Benchmark for NaCoPO4 (P21/c)

Volume
- calculated, r2SCAN+U: 13.81 Å³/atom
- measured: 13.75 Å³/atom (150 K, diffraction)